When HfPbSiGeO8 (Imm2) is calculated with HSE06@PBE, the calculated smallest direct gap is 2.409 eV.
We ran r2SCAN on Ba1 Mn1 O7 Se2 (Ama2, No. 40) and found that its largest spin moment on one atom is 3.910 μB.
When WO3 (Pm-3m) (+1.5% biaxial strain in the (001) plane) is calculated with HSE06@PBE, the calculated band gap is 2.09 eV. As measured, unstrained WO3 (phase not stated) has a band gap of 2.7 eV (indirect, approximate).
When Mg1 O2 Sn1 (P21/m, No. 11) (-1.5% biaxial strain parallel to (001), zero out-of-plane strain) is calculated with PBEsol, the mean distance to the nearest neighbour is 2.025 Å, the shortest distance from Sn to its first shell of neighbours is 2.127 Å and the longest distance from Sn to its first shell of neighbours is 2.258 Å.
We ran PBE on ordered AlP0.5As0.5 (R3m, No. 160) and found that its calculated band gap is 1.38 eV.
We ran PBE on Cu1 Zn1 (R-3m, No. 166) ((0001) plane strained biaxially by +0.75%) and found that its volume is 13.1 Å³ per atom. Experimentally, unstrained Cu1 Zn1 (Pm-3m) has a volume of 12.77 Å³/atom (diffraction).
When N2 O1 Si1 Ti1 (Cc, No. 9) is calculated with r2SCAN (remark: doubtful), the hole mass (harmonic mean over directions) is 2.409 m_e.
We ran PBEsol on Br3 Cs1 Cu2 (Cmcm, No. 63) and found that its lowest optical phonon at the zone centre (negative if imaginary) is 19.47 cm⁻¹, its mean electronic relative permittivity is 3.943 and its long-wavelength refractive index (mean over directions) is 1.986.